DFT results

formula	symmetry	system	theory	remark	result	lab value
LiPdF3	R3c	transition: Néel	r2SCAN fit to orders, Monte Carlo	-	T_N (fit to magnetic configurations) 221 K	-
Pd9In	I4/mmm	-	PBE	-	formation energy per atom -0.07 eV atom⁻¹	Pd0.9In0.1 (alloy, Fm-3m): formation enthalpy -22.61 kJ/mol (320 K, liquid-tin solution calorimetry)
La4Mg3MnNi16	P-43m	-	r2SCAN	-	net magnetic moment μ 0.33 μB/atom	-
Mn3O7	P-1	-	r2SCAN+U	-	density 4.06 g/cm3; energy relative to competing phases 273 meV per atom	-
NdMn2Si2	I4/mmm	-	PBE	-	density 6.23 g/cm3; energy relative to competing phases -42 meV per atom; electronic DOS g(E_F) 0.54 per eV per atom	-
Mo2NiB2	Immm	-	r2SCAN	-	shear modulus 195 GPa; Young's modulus E 486 GPa	-
GdCrB4	Cmmm	-	PBEsol	-	PBEsol orientation-averaged coefficient of linear thermal expansion α at 300 K in the full quasiharmonic approximation 5.6 ppm/K; fraction of the positive contribution to thermal expansion canceled by modes with negative Grüneisen parameters at 300 K (PBEsol) 0.0 %	-
K2Ca2CuO2(CO3)2	Ccce	-	r2SCAN	-	net magnetic moment μ 0.00 μB/atom	-
KMn2ScS4	P-3m1	-	r2SCAN	-	maximum local magnetic moment 4.13 μ_B; magnetic polarization J 0.00 T; energy gain of the FM state over the most stable alternative spin configuration -119 meV per magnetic atom	-
BaCeO3	Cmcm	-	r2SCAN	-	density 6.32 g/cm3; energy relative to competing phases 87 meV per atom; cohesive energy 6.25 eV atom⁻¹	BaCeO3 (tetragonal): density 6.363 g/cm³
Ra3Sm4O9	P-6	-	r2SCAN	-	density 7.71 g/cm3; energy relative to competing phases 114 meV per atom	-
Li2MnAlH6	P-3m1	-	r2SCAN	-	calculated minimum direct band gap 1.69 eV	-
MgZn(CN2)2	C2/m	-	HSE06	-	average volume per atom 10.8 A^3/atom	-
MnSiB	Cmcm	treated as non-magnetic	r2SCAN	-	bulk modulus K 237 GPa	-
TaOs6Ir3	R3m	-	r2SCAN	-	density 21.95 g/cm3; energy relative to competing phases 68 meV per atom; cohesive energy 8.04 eV atom⁻¹; electronic DOS g(E_F) 0.38 per eV per atom	-
ZnGa2GeN4	I-4	-	r2SCAN+rVV10	-	formation energy per atom -0.54 eV atom⁻¹	-
Rb2FeO4	Pnma	-	r2SCAN+U	the magnetic order is undecided	maximum local magnetic moment 1.43 μ_B; magnetic polarization J 0.00 T; energy gain of the FM state over the most stable alternative spin configuration 0.0 meV per magnetic atom	-
U11C4S4	C2/m	-	r2SCAN	-	maximum local magnetic moment 2.03 μ_B; magnetic polarization J 0.00 T; magnitude of the spin polarization at the Fermi level 0.0 %; energy gain of the FM state over the most stable alternative spin configuration -5 meV per magnetic atom	-
thiospinel CuV2S4	-	-	r2SCAN	-	calculated band-gap energy 0.00 eV	band gap 0 eV (spinel, a metal, no gap)
H2SiO	P-1	-	r2SCAN+D4	-	net magnetic moment μ 0.00 μB/atom	-
TiAs2S5	C2	-	vdW-DF-cx	-	calculated monolayer E_g,dir − E_g 0.00 eV; ionisation energy of a free-standing layer 5.47 eV; vacuum level difference across the freestanding monolayer 0.00 eV; calculated ΔE_g (free-standing 1L − bulk) 0.31 eV; 2D magnetization M_2D of a freestanding layer 0 μB per nm²	-
V2CN	P6_3/mmc	-	r2SCAN	-	bulk modulus K 289 GPa	-
Zr3Ir3BiSb2	P3m1	-	HSE06	-	calculated band-gap energy 1.79 eV	-
Li2PtO3	C2/m	-	PBE	-	net magnetic moment μ 0.00 μB/atom	-